DFT results

Compound	Space group	Case	Method	Remark	Result	expt.
Au₄Sr₃BaSb₄	C2/m	-	DFT-r2SCAN	-	mass density 7.985 g/cm³; average nearest-neighbor distance ⟨d_NN⟩ 2.987 angstrom; unit-cell edge length a 19.70 angstrom; b 4.742 angstrom; lattice parameter c 8.206 angstrom; conventional unit cell angle β 114.6 °	-
fluorite-type ErH₂	-	+2% biaxial strain in the (110) plane	DFT-PBEsol	-	magnetic moment 0.83 μB/atom	-
Cs3FBr2	P-3m1	-	DFT-PBEsol	-	theoretical energy band gap 4.38 eV	-
MoWV₂	Fm3̄m	-	DFT-PBEsol	-	average volume per atom 14.1 Å^3/atom	-
Ca₄AsSe₂Cl	I4/mmm	-	MACE-MPA-0 (machine-learned potential)	-	formation energy -1.87 eV atom⁻¹	-
GaScSr	P4/nmm	on the lattice of SrScSn	HSEsol	-	near-Fermi-level density of states (DOS, window half-width ≈ 0.2 eV) 0.335 states/eV per atom	-
Al₂AgNiRu	I4mm	+1.5% biaxial strain in the (001) plane	r2SCAN+rVV10	-	E(ε) − E(0) 4.780 meV atom⁻¹; average of the two in-plane principal stresses (tension taken as positive) 3.770 GPa	-
Mo₂ZrHfGe₂	I4mm	-	DFT-HSE06	without LO-TO splitting	highest optical phonon frequency at Γ 269 cm-1	-
Be₂Li₂PAs	P4mm	-	DFT-r2SCAN	-	unit-cell edge length a 3.673 angstrom; lattice parameter c 6.095 angstrom; mass density 2.783 g/cm³; average nearest-neighbor distance ⟨d_NN⟩ 2.374 angstrom	-
ThNF	R3̄m	+1.5% biaxial strain in the (0001) plane	DFT-PBEsol	-	average volume per atom 15.6 Å^3/atom	-
stannite Cu2HgGeTe4	I-42m	-	HSE03	-	theoretical direct band gap 0.223 eV	-
Cu₂SrSe₂	I4/mmm	-	r2SCAN+D4	-	theoretical energy band gap 1.16 eV	-
KAg2RhF6	R-3	on the lattice of RbAg2RhF6	sX-LDA	-	theoretical direct band gap 4.253 eV	-
Pt₂Ti₂GeSi	P4̄m2	+2.4% biaxial strain in the (001) plane	DFT-r2SCAN	-	unit-cell edge length a 4.277 angstrom; lattice parameter c 5.756 angstrom; mass density 9.251 g/cm³; average nearest-neighbor distance ⟨d_NN⟩ 2.570 angstrom; shortest Ge–neighbor distance in the first coordination shell 2.600 angstrom; largest Ge–ligand distance in the first coordination shell 2.600 angstrom	-
Zr2BiSb	R3m	-2.25% uniaxial strain along [0001]	DFT-HSE06	-	near-Fermi-level density of states (DOS, window half-width ≈ 0.2 eV) 0.184 states/eV per atom; mean Fermi speed 3.261 10⁵ m/s; E(ε) − E(0) 3.122 meV atom⁻¹; stress along the uniaxial loading direction (positive for tension) -1.723 GPa	-
Ag₅Ir₂	C2/m	-	DFT-HSE06	-	formation energy 0.38 eV atom⁻¹	-
wurtzite GaAs	P6₃mc	-0.5% biaxial strain in the (11-20) plane	DFT-r2SCAN	-	unit-cell edge length a 3.981 angstrom; lattice parameter c 6.556 angstrom; mass density 5.318 g/cm³; average nearest-neighbor distance ⟨d_NN⟩ 2.443 angstrom; shortest As–neighbor distance in the first coordination shell 2.443 angstrom; largest As–ligand distance in the first coordination shell 2.453 angstrom	unstrained GaAs (P63mc): a = 3.989, c = 6.564 Å (powder); unstrained GaAs (zincblende, F-43m): density = 5.316 g/cm³ (300 K)
pyrochlore Lu2V2O7	Fd-3m	at 12 GPa	LDA+U	-	theoretical energy band gap 1.41 eV	-
MgPt2In	P4/mmm	-	DFT-PBEsol	without LO-TO splitting	highest optical phonon frequency at Γ 284 cm-1	-
Be4Se3O	P-43m	-2% uniaxial strain along [110]	SOGGA11-X	-	theoretical direct band gap 4.361 eV	-
NiMoTi₂	P4/mmm	-	RPA@r2SCAN	-	formation energy -0.22 eV atom⁻¹	-
TaCu₃S₂Te₂	Cmm2	at 6 GPa	DFT-PBEsol	doubtful	mean high-frequency relative permittivity 10.11; directionally averaged long-wavelength refractive index 3.180	-
CaAuAlSi2	I-4m2	-	DFT (LDA)	doubtful: it includes the strain energy of another functional's geometry	formation energy -0.46 eV atom⁻¹	-
ZrMnPt	P4/nmm	-	PET-OMat-S (machine-learned potential)	not the ground state	average volume per atom 17.5 Å^3/atom	-
BiSb₃Se₆	Pm	-	r2SCAN+D3(BJ)	-	formation energy -0.31 eV atom⁻¹	-
TaNaCs₂Se₄	I4̄2m	-	DFT-PBEsol	without LO-TO splitting	highest optical phonon frequency at Γ 271 cm-1	-
Al₄PSb₃	I4̄2m	-	DFT-PBEsol	-	softest optical mode frequency at q = 0 (negative if unstable) 70.23 cm-1	-
delafossite CuScO₂	R3̄m	-	PET-OMat-S (machine-learned potential)	without LO-TO splitting	highest optical phonon frequency at Γ 670 cm-1	-
AuMoZr₂	Fm3̄m	+1% biaxial strain in the (001) plane	HISS	-	softest optical mode frequency at q = 0 (negative if unstable) 128.6 cm-1	-
Ag₂SrGeSi	Fmm2	-	DFT-r2SCAN	-	unit-cell edge length a 6.231 angstrom; b 6.265 angstrom; lattice parameter c 10.67 angstrom; mass density 6.446 g/cm³; average nearest-neighbor distance ⟨d_NN⟩ 2.662 angstrom; average distance from Sr to its 16 nearest neighbors 3.404 angstrom	-
Ti6Ga2BC	C2/m	-	PET-OMAD-S (machine-learned potential)	-	average volume per atom 14.1 Å^3/atom	-
LuNaO₂	P6₃/mmc	-	DFT-HSE06	-	theoretical direct band gap 5.321 eV	-